Calculated properties

We ran PBE0 on sodium hydrogen cyanamide (NaCN$_{2}$H) in Pbcm and found that its ΔE$_{f}$ is -0.3 eV/atom.

When PbSbO$_{2}$I in I4mm is calculated with HSE06+D3, the calculated band gap is 2.2 eV. Measurements on PbSbO2I (alloy, I4/mmm) find a band gap of 2.48 eV (UV/Vis diffuse reflectance).

We ran DFT-HSE06 on Ir$_{8}$As$_{23}$N in Pm and found that its cell volume per atom is 19 A^3/atom.

We ran DFT-r2SCAN on normal spinel magnesium gallate and found that its high-frequency dielectric constant ε$_{∞}$ (r2SCAN) is 3.44.

We ran r2SCAN+rVV10 on gallium arsenide (GaAs) and found that its γ_(001) for the most stable termination is 1.108 J/m^2.

When Mg$_{2}$ThSi$_{2}$ in P4/mmm is calculated with DFT-r2SCAN, the lowest formation energy of an A$_{B}$ + B$_{A}$ antisite defect pair is 2.79 eV.

When Pd$_{5}$Mg$_{2}$Th in I4/mmm is calculated with DFT-r2SCAN, the cell volume per atom is 17 A^3/atom.

When TiV3O9 in P21/c is calculated with r2SCAN+U, the compression modulus is 62 GPa.

When AgGdSe$_{2}$ in R$\bar{3}$m (elements: metals) is calculated with DFT-r2SCAN, the lowest formation energy of an A$_{B}$ + B$_{A}$ antisite defect pair is 0.39 eV.

When lutetium hafnate pyrochlore is calculated with DFT-r2SCAN, the ΔE$_{f}$ is -3.8 eV/atom.

We ran DFT-r2SCAN on the (120) surface of Cu2CdSiS4 in Pmn21 and found that its γ$_{surf}$ is 0.3 J/m^2.

We ran DFT-r2SCAN on Ti$_{2}$ZrN$_{3}$ in Immm and found that its cell volume per atom is 10 A^3/atom.

When Nb$_{4}$ZrCu$_{8}$Y$_{3}$Sr$_{8}$O$_{32}$ in Cm is calculated with DFT-r2SCAN, the net magnetization is 0.0 μ_B/atom.

We ran DD-RSH-CAM, as a correction to r2SCAN+rVV10 on a (10$\bar{1}$4)-oriented surface of SmKSe$_{2}$ in R$\bar{3}$m (remark: 4f levels left out) and found that its E$_{vac}$ − E$_{VBM}$ (DD-RSH-CAM) is 5.59 eV and its DD-RSH-CAM electron affinity is 2.38 eV.

We ran RPBE on a (001)-oriented surface of Ga$_{2}$SbTe$_{3}$ in Immm and found that its work function is 4.4 eV.

When Sr7PbTa16O48 in Cm (start: r²SCAN, carriers: holes) is calculated with G₀W₀@r2SCAN, with spin-orbit coupling where it matters, averaged at 300 K, over all directions, the avg. m$_{h}$* at the G0W0 level is 26.77 m₀.